Calculated properties

[PBEsol] MnFeNi (space group I4mm) (remark: doubtful): V/N = 10 Å³ per atom
[MACE-MPA-0 (machine-learned potential)] Be (space group P6_3/mmc): V/N = 8 Å³ per atom [experiment: volume 8.11 Å³/atom (diffraction)]
[r2SCAN] ordered AlSb0.75P0.25 (space group P-43m): V/N = 27 Å³ per atom
[PET-MAD-S 1.6 (machine-learned potential)] In2GaAl9N12 (space group P31m): V/N = 11 Å³ per atom
[PBEsol] Pb2ZrTiO6 (space group P4mm): V/N = 13 Å³ per atom
[PBE] SrCaTiSnO6 (space group Pmmm): V/N = 13 Å³ per atom
[PBEsol] InGaSb2 (space group P3m1): V/N = 32 Å³ per atom
[SCAN] Sr4MgZnN4 (space group Cmmm): V/N = 20 Å³ per atom
[PBE+D3(BJ)] MoSeTe (space group Cm): V/N = 22 Å³ per atom
[PET-OMat-S (machine-learned potential)] Ti2CrN3 (space group Immm): V/N = 9 Å³ per atom
[SevenNet-l3i5 (machine-learned potential)] NaLiTaNbO6 (space group R3): V/N = 12 Å³ per atom
[PET-MAD-S 1.6+D3(BJ) (machine-learned potential)] SbBr3 (space group C2/m): V/N = 33 Å³ per atom [experiment: SbBr3 (P212121): volume 34.39 Å³/atom (diffraction)]
[r2SCAN] Si2GeO6 (space group C2): V/N = 13 Å³ per atom
[rev-vdW-DF2] TaSn3Se8 (space group C2/m): V/N = 26 Å³ per atom
[r2SCAN] Cd3Se2Te (space group Cmc21): V/N = 31 Å³ per atom
[PBE+D3(BJ)] α-SnO (space group P4/nmm): V/N = 17 Å³ per atom [experiment: volume 18.13 Å³/atom (296 K, diffraction)]
[PBE] rock-salt GaN (space group Fm-3m): V/N = 10 Å³ per atom [experiment: GaN (P63mc): volume 11.52 Å³/atom (diffraction)]
[PET-OMat-S (machine-learned potential)] TaMo2WCN3 (space group P3m1): V/N = 10 Å³ per atom
[PET-MAD-S 1.6 (machine-learned potential)] CdCuGe (space group Ima2): V/N = 17 Å³ per atom
[PBEsol] TaNb3V2C6 (space group C2/m): V/N = 10 Å³ per atom
[PBEsol] Ta2Se8I (space group I422): V/N = 26 Å³ per atom
[r2SCAN] SnGe4C (space group Cm): V/N = 21 Å³ per atom
[PBEsol] CaSnTa2O7 (space group Imma): V/N = 13 Å³ per atom
[PBE] SnGeSi2O8 (space group Pm): V/N = 10 Å³ per atom